Compound, Symmetry, System, Theory, Result, experiment
lithium niobite, R3m, "(112̄0) surface, 8.7 Å thick film", HISS+SOC, calculated smallest direct gap 1.214 eV, -
Sn₂SSe₃, P2/m, "ultrathin sheet, N = 2 layers", vdW-DF-C09, calculated smallest direct gap 0.989 eV, -
RbAg₂Cl₃, -, "(010)-oriented slab, ~8 Å thick, indexed on the ordered crystal's axes, outermost Ag replaced by Na", HSE, calculated smallest direct gap 4.471 eV, -
CdZn₄Se₂Te₃, R3m, "(112̄0) surface, 8.4 Å thick film", HSE, calculated smallest direct gap 2.505 eV, -
LuScO3, Pnma, "(100) surface, 8.4 Å film", HSE12, calculated smallest direct gap 4.883 eV, -
tellurium dioxide, Fdd2, -, HSE, calculated smallest direct gap 5.270 eV, "TeO2 (alpha-TeO2 (paratellurite), P41212): smallest direct gap = 3.79 eV (powder, diffuse reflectance spectroscopy)"
Ta₂W₂O₁₁, R3̄m, "ultrathin sheet, N = 2 layers", r2SCAN+D3(BJ), calculated smallest direct gap 3.430 eV, -
BeCd₂O₃, Cmc2₁, -, HSE12, calculated smallest direct gap 2.846 eV; hole mass (harmonic mean over directions) 1.295 m_e, -